PBEsol+D3 predicts that CaMgO<sub>2</sub> (P4/nmm) has a calculated minimum direct band gap of 3.002 eV.

PET-OMat-S (machine-learned potential) predicts that SnGe<sub>5</sub>Si<sub>2</sub> (Pmm2) (remark: without LO-TO splitting) has a top zone-centre optical mode of 375 cm^-1.

PET-OMAD-S (machine-learned potential) gives WN<sub>2</sub> (Fd-3m) (+3.6% biaxial strain parallel to (001), zero out-of-plane strain) a total energy per atom referenced to zero strain of 50.29 meV/atom and a mean in-plane stress (negative in compression) of 8.100 GPa.

DFT (PBEsol) predicts that HfTaNbC<sub>3</sub> (Imm2) (uniaxial [100] strain of -1.5%, laterally clamped) (remark: without LO-TO splitting) has a top zone-centre optical mode of 666 cm^-1.

r2SCAN meta-GGA predicts that Mg<sub>6</sub>Rh<sub>2</sub>Pd (P-3m1) has a formation energy of -0.4 eV/atom.

WC predicts that Mg<sub>2</sub>CdZnTe<sub>4</sub> (P-4m2) (biaxial ε<sub>∥</sub> = +2%, (110) plane) has an average volume per atom of 33 Å3/atom.

TASK predicts that Ba<sub>2</sub>Mg<sub>2</sub>SeS<sub>3</sub> (Pmm2) (uniaxial [001] strain of +2%, laterally clamped) has a calculated minimum direct band gap of 3.638 eV.

r2SCAN meta-GGA predicts that Sc<sub>4</sub>RuAg<sub>3</sub> (P4/mmm) has an electron-phonon resistivity at 300 K of 19 μΩ-cm.

DFT (PBEsol) gives η-Mn<sub>3</sub>N<sub>2</sub> an average volume per atom of 9 Å3/atom.

r2SCAN meta-GGA gives Al<sub>4</sub>HfTiO<sub>10</sub> (Amm2) a frequency of the lowest Γ-point optical mode (negative values denote imaginary frequencies) of 104.2 cm^-1.

MACE-MPA-0 (machine-learned potential) predicts that MgC2 (P42/mnm) (-0.8% biaxial strain in the (110) plane) has a total energy per atom referenced to zero strain of 1.219 meV/atom and a mean in-plane stress (negative in compression) of -1.953 GPa.

DFT-LDA predicts that InB3AsBi3 (Amm2) has a calculated electronic band gap of 0.0 eV.

When SiBr3 (C2/m) at ambient pressure is measured, the volume is 33.76 Å³/atom (173 K, diffraction). r2SCAN+D3(BJ) gives SiBr<sub>3</sub> (R-3) (P = 1 GPa) an average volume per atom of 31 Å3/atom.

GAM gives Hf<sub>3</sub>VC<sub>4</sub> (Pm-3m) a formation energy of -0.1 eV/atom.

DFT (PBEsol) gives CaIrAs (P-6m2) a frequency of the lowest Γ-point optical mode (negative values denote imaginary frequencies) of 104.2 cm^-1.

DFT (PBEsol) predicts that CdAl<sub>2</sub>GeN<sub>4</sub> (I-42m) has a frequency of the lowest Γ-point optical mode (negative values denote imaginary frequencies) of 154.1 cm^-1, a mean κ<sub>lat</sub> (T = 300 K) of 52.97 W/(m·K), a basal-plane (⊥ c) lattice thermal conductivity at T = 300 K of 56.23 W/(m·K) and an isotopically pure lattice thermal conductivity κ<sub>pure</sub> at 300 K, averaged over x, y and z of 57.47 W/(m·K).

HSE06 hybrid DFT gives TlNO3 (R3m) a calculated minimum direct band gap of 4.947 eV.

HSE06 hybrid DFT gives In<sub>4</sub>AlN<sub>5</sub> (R3m) a m<sub>e</sub>* of 0.10 m0.

SevenNet-l3i5 (machine-learned potential) gives NaAgCdSnO4 (I-4) a C<sub>44</sub> of 19.40 GPa and a Hill-averaged Poisson ratio of 0.394.

SevenNet-l3i5 (machine-learned potential) predicts that Be3ZnSeTe3 (R3m) has a formation energy of -0.5 eV/atom.

Measurements on unstrained MoSe2 (2H, P63/mmc) find a smallest direct gap of 1.6 eV. DD-RSH-CAM predicts that 3R-MoSe<sub>2</sub> (+2.4% biaxial strain parallel to (0001), zero out-of-plane strain) has a calculated minimum direct band gap of 1.609 eV.

N12 gives CdHg6Se5Te2 (R3m) a G<sub>H</sub> of 14.48 GPa, a Hill Young's modulus E<sub>H</sub> of 39.03 GPa, a C<sub>11</sub> of 66.81 GPa, a C<sub>12</sub> of 32.82 GPa, a C<sub>13</sub> of 28.40 GPa and a C<sub>33</sub> of 72.68 GPa.

r2SCAN-L gives BaAg<sub>2</sub>SiS<sub>2</sub>Te<sub>2</sub> (C2) an orientationally averaged effective hole mass (harmonic average) of 0.517 m0.

r2SCAN meta-GGA predicts that K<sub>3</sub>AlP<sub>2</sub> (Ibam) (biaxial ε<sub>∥</sub> = +2.4%, (001) plane) (remark: doubtful) has a mean electronic dielectric constant ε<sub>∞</sub> of 5.295 and a n<sub>avg</sub> (long-wavelength limit, mean over directions) of 2.301.